First-principles data

Formula & Space group & Case & experiment & Functional & Volume per atom [Å³ per atom] \\
\hline
Tl2Ba2CuO6 & I4/mmm & - & Tl2Ba2CuO6 (Cmce): volume 15.87 Å³/atom (diffraction) & PBEsol & 15.7 \\
MgCdSn2Se4 & Cmmm & - & - & PBE & 25.2 \\
Cd3Sc2SiO8 & Cm & - & - & PBE & 13.2 \\
yttrium hafnium titanium oxide Y2HfTiO7 & Cm, #8 & at 2.5 GPa & - & r²SCAN & 12.4 \\
magnesium zinc oxide MgZnO2 & P3m1, #156 & -2% biaxial strain in the (0001) plane & - & rigid-ion Morse (force field) & 11.7 \\
calcium indium oxide Ca2In2O5 & Ima2, #46 & - & - & PBEsol & 14.0 \\
Co3NiSi8 & R-3m & +1% biaxial strain in the (0001) plane & - & MACE-MPA-0 (machine-learned potential) & 13.2 \\
yttrium gallium nitride YGa2N3 & Cm, #8 & - & - & PET-MAD-S 1.6 (machine-learned potential) & 13.5 \\